First-principles data

At the r2SCAN+rVV10 level, hexagonal CdS shows a calculated min. direct gap of 1.61 eV. When it is measured, the band gap is 2.4 eV (greenockite).

At the r2SCAN+rVV10 level, Cl2HfI4In2 (No. 12) shows a calculated min. direct gap of 2.56 eV and a calculated electronic band gap E_g with SOC included of 2.05 eV.

According to r2SCAN+rVV10, GaH8LiN4 (No. 14) has a calculated min. direct gap of 3.69 eV.

At the HSE06 level, a configurationally random alloy of Pb0.143Ge0.857Te (No. 160) shows a calculated min. direct gap of 1.10 eV and a calculated bowing parameter b of the energy gap of -0.38 eV.

According to r2SCAN+rVV10, Sc2S2BrCl (Pmm2) has a calculated min. direct gap of 2.36 eV.

At the r2SCAN+rVV10 level, LiMg2InSe4 (Pmn21) shows a calculated min. direct gap of 2.65 eV.

At the r2SCAN level, stannite Cu2ZnGeSe4 (I-42m) shows a calculated min. direct gap of 0.09 eV. Measurements on Cu2ZnGeSe4 (I-4) find a band gap of 1.38 eV (powder, diffuse reflectance).

At the r2SCAN+rVV10 level, Sn2PoSe6 (C2/m) shows a calculated min. direct gap of 1.17 eV and a calculated electronic band gap E_g with SOC included of 0.62 eV.

According to r2SCAN+rVV10, Gd2SnI2 (P-3m1) has a calculated min. direct gap of 0.53 eV and a calculated electronic band gap E_g with SOC included of 0.00 eV.

According to r2SCAN, YCuO3 (Pnma) has a calculated min. direct gap of 0.57 eV.

At the r2SCAN+rVV10 level, C8H5CuN7O2 (P-1) shows a calculated min. direct gap of 1.38 eV.

At the r2SCAN+rVV10 level, GdPSeS3 (P21/m) shows a calculated min. direct gap of 2.06 eV.

According to r2SCAN, AlO6SbSr2 (No. 225) has a calculated min. direct gap of 3.14 eV and a calculated electronic band gap E_g with SOC included of 3.14 eV.

According to r2SCAN, lithium niobite (LiNbO2) has a calculated min. direct gap of 1.84 eV.

According to r2SCAN+rVV10, ILuSe (No. 59) has a calculated min. direct gap of 2.46 eV and a calculated electronic band gap E_g with SOC included of 2.24 eV.